Simulation summary

- Zn$_{2}$Ge$_{2}$PAs$_{3}$ (space group C2): DFT-HSE06 calculated energy gap 1.37 eV
- SnN$_{3}$Cl (space group P2$_{1}$/m): DFT-r2SCAN mean atomic volume 17.5 Å^3/atom
- Cs2NaSbSe4 (space group I-42m): vdW-DF3-opt1 (remark: doubtful) hole eff. mass (directional harmonic avg.) 0.624 m₀
- dehydroxylated pyrophyllite (Al$_{2}$Si$_{4}$O$_{11}$): TM calculated minimum direct band gap 4.245 eV
- CuZn2GaTe4 (space group I-42m), -0.8% biaxial strain in the (100) plane: DFT-HSE06 length of lattice vector c 12.06 Å, calculated density 5.716 g cm⁻³, average nearest-neighbor distance 2.616 Å, shortest bond length from Ga to its first coordination sphere 2.636 Å, maximum first-shell bond length around gallium 2.636 Å, out-of-plane strain normal to (100) 0.843 %
- SrSn2Ge2 (space group P-3m1): PET-OMat-S (machine-learned potential) (remark: without LO-TO splitting) maximum zone-center phonon frequency (no LO-TO splitting) 179 cm⁻¹
- Mg$_{4}$ZnS$_{2}$Se$_{3}$ (space group Imm2), (001)-plane biaxial strain: +1.5%, cell clamped out of plane: DFT-r2SCAN average nearest-neighbor distance 2.475 Å, shortest bond length from Se to its first coordination sphere 2.504 Å, maximum first-shell bond length around selenium 2.599 Å
- Cs$_{2}$NaCdF$_{6}$ (space group Fm-3m), +1.2% (001) biaxial strain: DFT-r2SCAN (remark: without LO-TO splitting) maximum zone-center phonon frequency (no LO-TO splitting) 399 cm⁻¹
- TaWTi2C4 (space group R3m): PET-OMAD-S (machine-learned potential) K$_{0}$ 278 GPa
- Rb2Cu2HfS4 (space group C222), -1.5% uniaxial strain along [001]: DFT-r2SCAN strain energy 1.220 meV atom⁻¹, longitudinal stress in uniaxial tension (+) or compression (−) -1.081 GPa
- Zr$_{2}$WC$_{2}$ (space group R3m): DFT-PBEsol elastic stiffness c33 413.3 GPa, elastic stiffness c44 104.5 GPa, isotropic Poisson ratio (VRH) 0.284, v$_{L}$ (polycrystal) 6.224 km s⁻¹, shear sound speed (polycrystalline) 3.418 km s⁻¹, elastic-constant Debye temperature T$_{D}$ 474.8 K
- alpha-KrF$_{2}$: HISS calculated minimum direct band gap 6.536 eV
- Sc$_{2}$PtAg (space group P4/mmm): MS2 (remark: doubtful) DOS near E$_{F}$ (about ±0.2 eV) 0.621 states/eV per atom
- ordered Cd$_{0.6}$Hg$_{0.4}$Te (space group I-4m2): PET-OMat-S (machine-learned potential) (remark: without LO-TO splitting) maximum zone-center phonon frequency (no LO-TO splitting) 144 cm⁻¹
- NaGaSSe (space group I2$_{1}$2$_{1}$2$_{1}$): DFT-r2SCAN formation energy -1.08 eV/atom
- BaZnO2 (space group Cmcm): rigid-ion Morse (force field) mean atomic volume 15.5 Å^3/atom [expt.: BaZnO2 (P3121): volume = 17.00 Å³/atom (diffraction)]
- MgTiZn (space group P4/nmm): DFT-r2SCAN DOS near E$_{F}$ (about ±0.2 eV) 0.610 states/eV per atom
- kesterite Cu2CdGeS4 (space group I-4): MS0 hole eff. mass (directional harmonic avg.) 0.397 m₀
- RbNa$_{2}$BN$_{2}$ (space group I4/mmm): DFT-PBEsol calculated minimum direct band gap 2.479 eV
- CuAl (space group P4/mmm): DFT (LDA) (remark: without LO-TO splitting) maximum zone-center phonon frequency (no LO-TO splitting) 266 cm⁻¹
- Ra$_{2}$YMoO$_{6}$ (space group Fm-3m): PBEsol+U mean atomic volume 14.9 Å^3/atom
- ordered Rb$_{2}$S$_{0.5}$Se$_{0.5}$ (space group P4/mmm), -1% (001) biaxial strain: HSE03+SOC mean atomic volume 41.0 Å^3/atom
- MnAlPb (space group I4mm): BEEF-vdW (remark: doubtful: it relaxed to a cell whose proportions differ from the given one's by over 8%) K$_{0}$ 46 GPa
- zinc-blende CdSe (space group F-43m), -2% (110) biaxial strain: DFT-PBEsol mean atomic volume 27.6 Å^3/atom [expt.: unstrained CdSe (P63mc): volume = 28.05 Å³/atom (diffraction)]